First-principles data

| Formula | Symmetry | Case | Theory | Remark | Result | experiment |
|---|---|---|---|---|---|---|
| cubic HfSiO4 | #216 | - | r2SCAN | - | ΔH_f -3.31 eV per atom | HfSiO4 (hafnon (zircon structure), I41/amd): formation enthalpy -2050.6 kJ/mol, or -3.5422 eV/atom (298 K, drop solution calorimetry) |
| orthorhombic Na6Cl5Br | #65 | -1.5% biaxial strain parallel to (010), zero out-of-plane strain | rev-vdW-DF2 | - | direction-averaged hole mass m_h (harmonic mean) 1.292 mₑ | - |
| tetragonal MnCoNi6 | #123 | +1.6% equibiaxial strain in (001) | LAK | doubtful: it includes the strain energy of another functional's geometry | strain energy E_s -10.55 meV per atom | - |
| CaCO3 | Pnma | +0.8% biaxial strain in the (001) plane | r²SCAN+D3(BJ) | - | CBM effective mass 1.34 mₑ | - |
| LaY3O6 | Cm | - | LDA | - | direction-averaged hole mass m_h (harmonic mean) 0.991 mₑ | - |
| cubic MgNiTi4O8 | #216 | - | PBEsol | - | mass per unit volume 4.531 g/cm3; average nearest-neighbor distance ⟨d_NN⟩ 1.969 Å; unit cell dimension a 8.387 Å; mean distance between the titanium site and the 6 closest atoms 2.019 Å | - |
| trigonal MgZn2Se3 | #156 | - | PBEsol | without LO-TO splitting | maximum zone-center phonon frequency (no LO-TO splitting) 333 cm^-1 | - |
| ScCuOS | Pmm2 | - | optB88-vdW | doubtful: the gap is so narrow that the bands may be inverted | CBM effective mass 0.71 mₑ | - |
| MnCo4Ni3 | P-4m2 | +2% uniaxial strain along [001], other dimensions held | MEAM (force field) | - | strain energy E_s 3.562 meV per atom; uniaxial stress (tension positive) 5.029 GPa | - |
| Zn2ZrTiO6 | R-3 | R-3 order with 0% unlike pairs | PBE | - | ΔH_f -2.44 eV per atom | - |
| cubic CsRbAgInI6 | #216 | - | PBE | doubtful: it includes the strain energy of another functional's geometry | ΔH_f -0.96 eV per atom | - |
| trigonal ordered Sc0.625Al0.375N | #156 | - | r2SCAN | - | direction-averaged hole mass m_h (harmonic mean) 0.448 mₑ; energy per atom referenced to the P-6m2-ordered phase with 75% unlike pairs -31.82 meV per atom | - |
| Zr3Si3N8 | R-3m | +0.5% uniaxial strain along [11-20] | PET-OMAD-S (machine-learned potential) | - | cell volume per atom 10.8 Å³ per atom | - |
| Mg4PBr5 | P-62m | - | PBE | - | C13 12.77 GPa; C33 65.14 GPa; C44 15.80 GPa; ν_VRH 0.335; longitudinal sound velocity v_l (polycrystalline) 3.709 km/s; polycrystalline transverse sound velocity 1.846 km/s | - |
| rhombohedral GeSb2S4 | #160 | [0001] axis strained by +1%, remaining dimensions unchanged | r²SCAN+rVV10 | - | average nearest-neighbor distance ⟨d_NN⟩ 2.641 Å; d_min(Sb–first shell) 2.643 Å; largest Sb–ligand distance in the first coordination shell 2.899 Å | - |
| W3MoS6Se2 | Imm2 | +2% biaxial strain in the (010) plane | LDA | - | CBM effective mass 0.52 mₑ | - |
| monoclinic CdMnSeTe | #8 | uniaxially strained by +1.5% along [100] | PBE | - | largest on-site spin moment 4.090 μ_B | - |
| trigonal MgSiN2 | #156 | at p = 12 GPa | GW (G0W0@PBE) | - | theoretical smallest valence-to-conduction band gap at the same k-point 3.633 eV | MgSiN2 (Pna21): smallest direct gap 6.35 eV (film, optical transmittance) |
| HfWTi2O8 | Cm | +4.5% uniaxial strain along [010], other dimensions held | MACE-MPA-0 (machine-learned potential) | - | strain energy E_s 18.17 meV per atom; uniaxial stress (tension positive) 9.033 GPa | - |
| trigonal ordered HfS1.8Se0.2 | #156 | - | LDA | - | theoretical smallest valence-to-conduction band gap at the same k-point 1.206 eV | - |
| trigonal AuBiPF | #156 | - | PBE+D3(BJ) | - | N(E) within ~0.2 eV of E_F 0.511 states/eV per atom; average band velocity magnitude at E_F 5.294 10⁵ m/s | - |
| orthorhombic CoPdF4 | #65 | with the lattice vectors of CoNiF4 | PBE | - | largest on-site spin moment 2.444 μ_B | - |
| cubic PtAl | #221 | with the lattice vectors of NiAl | optB88-vdW | - | bulk modulus B 413 GPa | - |
| rock-salt YN | #225 | -0.8% equibiaxial strain in (001) | PET-OMat-S (machine-learned potential) | - | cell volume per atom 14.6 Å³ per atom | unstrained YN (Fm-3m): volume 14.50 Å³/atom (diffraction) |